PBE+D3(BJ) gives HgSnSe3 (space group P3m1) a cell volume per atom of 25.2 A^3/atom.

rSCAN gives Ti2ZrMoC4 (space group C2/m) (-1.5% biaxial strain in the (001) plane) a calculated electronic band gap of 0.00 eV.

revTPSS gives intermetallic Mg2PdZn (space group P4/mmm) a cell volume per atom of 16.3 A^3/atom.

DFT-PBEsol predicts that Co7Ni (space group Pmm2) (-0.75% biaxial strain in the (001) plane) has a cell volume per atom of 10.2 A^3/atom.

Experiment gives ZrC (Fm-3m) a volume of 12.98 Å³/atom (298 K, diffraction). PET-MAD-S 1.6 (machine-learned potential) gives the zirconium carbide ZrC (space group R3m) a cell volume per atom of 16.4 A^3/atom.

DFT-PBE predicts that the scandium gallium zinc oxide ScGaZnO4 (space group R3m) (uniaxial [11-20] strain of -1.5%) (remark: doubtful) has a harmonic mean of the directional hole effective masses of 1.281 mₑ.

DFT-PBEsol gives SrTiO2Se (space group Pmm2) (pressurized to 5 GPa) a calculated lowest direct band-gap energy E_dir of 1.093 eV.

DFT-PBEsol predicts that ordered ZrGe0.5Si0.5O4 (space group Pmmm) has a cell volume per atom of 10.9 A^3/atom.

DFT-PBE predicts that Pb2ZrTiO6 (space group Pmm2) has a density of 7.492 g/cc, a mean nearest-neighbour distance of 2.040 Å, a lattice parameter a of 4.025 Å, a cell parameter along the b axis of 7.970 Å and a Pb-site bond length averaged over the 12 nearest neighbours of 2.963 Å.

Experiment gives WTe2 (Pmn21) a formation enthalpy of -38 kJ/mol (single crystal, 298.15 K, fluorine combustion calorimetry). DFT (LDA) gives the tungsten telluride WTe2 (space group R3m) (remark: doubtful: it includes the strain energy of another functional's geometry) a formation energy of -0.01 eV/atom.

DFT-r2SCAN predicts that Cd6SeSTe4 (space group P3) (uniaxial [1-100] strain of -2.4%) has an average strain perpendicular to the loading direction of 0.804 %.

DFT-PBEsol predicts that MgZn2O3 (space group Imm2) has a formation energy of -1.93 eV/atom.

RPBE gives intermetallic Fe3Ga (space group Fm-3m) (in the unit cell of Fe3Si) a net magnetic moment μ of 1.46 μ_B/atom.

DFT (LDA) gives B6N5P (space group P-6m2) a cell volume per atom of 9.9 A^3/atom.

PET-OMAD-S+D3(BJ) (machine-learned potential) predicts that ordered AlSe0.875S0.125 (space group Pm) has an isotropic shear modulus μ (Hill approximation) of 20.95 GPa, a Hill Young's modulus E_H of 52.96 GPa and a VRH Poisson's ratio of 0.264.

PET-OMat-S (machine-learned potential) gives ordered Hf0.5Zr0.5O2 (space group R-3m) (pressurized to 8 GPa) a cell volume per atom of 10.7 A^3/atom.